compound & symmetry & functional & result & measured \\
\hline
Ba2NI & R-3m & r2SCAN+rVV10 & magnetic moment per atom 0.0 μB/atom & - \\
LaNi5H6 & P3m1, No. 156 & r²SCAN & calculated band gap 0.0 eV & - \\
Ta2O3BrCl3 & Cm, No. 8 & r2SCAN+D4 & lowest optic-mode frequency ω_opt,min 49 1/cm; highest phonon frequency at Γ with the non-analytical term correction 950 1/cm; total hyperbolic bandwidth 677 1/cm; wavenumber of the lowest infrared-active vibration 49 1/cm & - \\
B1 yttrium arsenide & - & r²SCAN & Drude plasma frequency calculated with r2SCAN 1.72 eV; line resistivity at 8 nm linewidth and 300 K (square cross-section, r2SCAN) 132.9 micro-ohm cm; Ziman resistivity ρe-ph at T = 77 K (r²SCAN) 4.55 micro-ohm cm; temperature coefficient of the phonon-limited resistivity at 300 K in r2SCAN 0.37 % per K; electron transport lifetime τtr at 300 K (Drude model, r2SCAN) 46.3 fs; resistivity ratio of the least conductive to the most conductive direction at the r2SCAN level 1 & - \\
half-Heusler YNiBi & - & r2SCAN+rVV10, averaged at 300 K & average effective mass of holes 0.28 m₀ & hole mass = 0.4 m_e (powder, 300 K, density-of-states mass from Seebeck and Hall data) \\
TlRhS2 & R-3m, No. 166 & r²SCAN & magnetic moment per atom 0.0 μB/atom & - \\
KAuCl3 & I4/m & r2SCAN+rVV10 with independent particles and HSE06's gap & high-frequency dielectric constant ε∞ in the independent-particle approximation 10.93; variation of the optical absorption onset with polarisation 0.63 eV & - \\
SbSeI & P3m1 & r2SCAN+rVV10 & mean atomic volume 33 Å³/atom & SbSeI (Pnma): volume = 31.15 Å³/atom (diffraction) \\
La3TiSb5 & P63/mcm, No. 193 & PBEsol & mean linear thermal expansion coefficient at 300 K (full QHA, PBEsol) 14.1 10⁻⁶/K; fraction of the positive thermal expansion canceled by negative-Grüneisen modes at 300 K (PBEsol) 0.0 %; PBEsol thermal expansion mismatch with 8 × 10⁻⁶/K (average linear coefficient from 300 to 1000 K) 5.4 10⁻⁶/K & - \\
NaCa4Ta3S12 & P21/c & r²SCAN & mean atomic volume 28 Å³/atom & - \\
Li2BaTiO4 & I-42m & r²SCAN & density 4.11 g/cc; ΔE vs. competing phases 29 meV/atom; cohesive energy 5.52 eV atom⁻¹ & - \\
W2BeB3 & Pmm2, No. 25 & PBEsol & ΔHf -0.2 eV atom⁻¹ & - \\
zinc hydroxide (Zn(OH)2) & P21, No. 4 & HSE06 & calculated Eg^dir 4.21 eV & - \\
LaAuPb2 & P4/nmm, No. 129 & r²SCAN & mean atomic volume 28 Å³/atom & - \\
LiBa4B3N6 & Im-3m, No. 229 & r²SCAN & ΔHf -1.2 eV atom⁻¹ & - \\
lead molybdate (PbMoO4) & Pmn21, No. 31 & r²SCAN & ΔHf -1.9 eV atom⁻¹ & PbMoO4 (wulfenite, I41/a): formation enthalpy = -1051.9 kJ/mol (298.15 K) \\
Li2Al3O4N & Cmc21 & time-dependent r2SCAN & main EELS peak energy (TDDFT) 22.4 eV & - \\
AuSbI4 & C2/m, No. 12 & r²SCAN & density 5.49 g/cc; ΔE vs. competing phases 33 meV/atom; cohesive energy 2.09 eV atom⁻¹ & - \\
Th3Si4H2 & P-62m, No. 189 & r²SCAN & ΔHf -0.7 eV atom⁻¹ & - \\
CsI2Br & Pnma & r²SCAN & highest Γ-point phonon frequency without LO–TO splitting 163 1/cm & - \\
CuMgGaTe3 & C2221, No. 20 & HSE06 & ΔHf -0.6 eV atom⁻¹ & - \\
KBeAs & P63/mmc, No. 194 & PBE & mean atomic volume 23 Å³/atom & - \\
SrAu2Ga5 & P4mm & r²SCAN & magnetic moment per atom 0.0 μB/atom & - \\
Tc2RuC & P-6m2, No. 187 & r²SCAN & density 10.80 g/cc; ΔE vs. competing phases 42 meV/atom; cohesive energy 6.64 eV atom⁻¹; total DOS at the Fermi energy 0.51 per eV per atom & - \\